Simulation summary

At the r2SCAN meta-GGA level, Nb10C7 (C2/m) shows a modulus of rigidity (G) of 137 GPa and an E-modulus of 345 GPa. At the r2SCAN meta-GGA level, HfZn4N4 (P1) shows a mass density of 7.76 g/cm3, a decomposition energy (negative if stable) of 67 meV/atom and a crystal binding energy relative to isolated atoms of 3.96 eV/atom. At the r2SCAN meta-GGA level, MoNbO2 (Pmn21) shows a mass density of 7.23 g/cm3, a decomposition energy (negative if stable) of 138 meV/atom, a crystal binding energy relative to isolated atoms of 6.39 eV/atom and a total DOS at the Fermi energy of 0.43 per eV per atom. At the r²SCANh level, bixbyite In2O3 shows a calculated minimum direct band gap of 2.49 eV, a calculated band gap in the presence of spin-orbit coupling of 2.49 eV, a mass density of 7.11 g/cm3 and a decomposition energy (negative if stable) of -537 meV/atom. When it is measured, the band gap is 2.8 eV (cubic), the band gap is 2.7 eV (cubic bixbyite, single crystal, photoemission) and the density is 7.18 g/cm³ (cubic, 298 K).